Calculated properties

According to PBE, CrMo₂VN₄ [P6̄m2] (sheared by +5.4% between the [112̄0] and [0001] axes) has a density of states within about 0.2 eV of the Fermi level of 0.473 states/eV per atom.
At the PBE level, InSc₃N₄ [Cmmm] shows a density of 5.324 g/cm³ and a mean distance to the nearest neighbour of 2.256 Å.
According to HSE06@PBE, BiNaS₂ [R3̄m] ((0001) in-plane biaxial strain of +0.8%) has a computed band gap of 2.06 eV. In experiments on BiNaS2 (alloy, Fm-3m), the band gap is 1.4 eV (nanostructure, optical absorption).
At the MACE-MPA-0 (machine-learned potential) level, a sheet of BiSbSe2Te (+2% biaxial strain in its plane) shows an energy relative to the unstrained cell of 5.537 meV/atom and a mean in-plane stress, positive in tension of 1.382 N/m.
At the r²SCAN level, monoclinic HfO₂ shows a formation energy of -3.80 eV per atom. When it is measured, the formation enthalpy is -1144.7 kJ/mol, or -3.9547 eV/atom (monoclinic, 298 K).
At the HSE06 level, a free-standing 2D crystal of CrTe₂ (remark: not the ground state; doubtful: this k-mesh is coarse for a metal) shows a work function of 5.88 eV.
According to MACE-MPA-0 (machine-learned potential), RbCs₂F₃ [I4/mmm] ((110) in-plane biaxial strain of +2.4%) has a volume of 27.6 Å³ per atom.
According to PBE, MoHfK₂S₆ [P4/mmm] (at a pressure of 6 GPa) (remark: doubtful) has a density of states within about 0.2 eV of the Fermi level of 0.446 states/eV per atom.
At the PET-MAD-S 1.6 (machine-learned potential) level, ZrPbO₃ [P4mm] ((001) in-plane biaxial strain of +2%) shows a lowest optical phonon at the zone centre (negative if imaginary) of -76.55 cm⁻¹.
According to LDA, PdCo2Si6 [P-3m1] has a density of states within about 0.2 eV of the Fermi level of 0.260 states/eV per atom.
At the PBE+D3(BJ) level, HfSSe [P3m1] (at a pressure of 1 GPa) shows a lattice constant a of 3.638 Å, a lattice constant c of 5.825 Å, a density of 7.201 g/cm³, a mean distance to the nearest neighbour of 2.572 Å, a shortest distance from Hf to its first shell of neighbours of 2.528 Å and a longest distance from Hf to its first shell of neighbours of 2.661 Å.
At the PET-OMat-S (machine-learned potential) level, Cu2NiSn [F-43m] shows a bulk modulus of 128 GPa.
At the TPSS level, Nb₂TaPO₁₀ [Pm] (remark: doubtful) shows a mean electron effective mass of 1.37 electron masses.
According to PBE, GeTiO₄ [P2₁] has a volume of 21.5 Å³ per atom.
According to r²SCAN, GeSi₅ [P3m1] has a computed band gap of 0.74 eV.
At the GFN1-xTB (tight binding) level, Mo₃WS₄Se₄ [P3m1] (remark: doubtful: it relaxed to a cell whose proportions differ from the given one's by over 8%) shows a hole mass (harmonic mean over directions) of 1.255 m_e.
At the r²SCAN level, face-centered cubic Pd shows a volume of 15.0 Å³ per atom. In experiments on it, the volume is 14.75 Å³/atom (diffraction).
According to PBEsol, chalcopyrite GaCuSe₂ (+0.5% uniaxial strain parallel to [110]) (remark: without LO-TO splitting) has a highest zone-center phonon frequency of 243 cm⁻¹. In the lab, unstrained GaCuSe2 (I-42d) shows a highest zone-centre phonon of 257 cm⁻¹ (polarised infrared reflectivity).
At the HSE06@PBE level, a free-standing 2D crystal of MgP₂SnS₆ (-1.6% in-plane biaxial strain) shows an electron affinity of 3.42 eV.
At the HSE06 level, AlLaS₃ [I4̄m2] shows a computed band gap of 0.95 eV.
At the SevenNet-0 (machine-learned potential) level, Mo₂Nb₃CN₄ [Amm2] (remark: without LO-TO splitting) shows a highest zone-center phonon frequency of 534 cm⁻¹.
According to PBE, aluminate sodalite Al₆Cd₄O₁₂S has a bulk modulus of 98 GPa.
According to PBE+U, Nb₂FeMg₂O₈ [C2/c] has a net magnetic moment of 0.31 μB per atom.
At the PBEsol level, Hg2STe [P4/nmm] (at 3 GPa) shows a lattice constant a of 4.054 Å, a lattice constant c of 11.27 Å, a density of 10.05 g/cm³, a mean distance to the nearest neighbour of 2.663 Å and a shortest distance from Hg to another atom of 2.520 Å.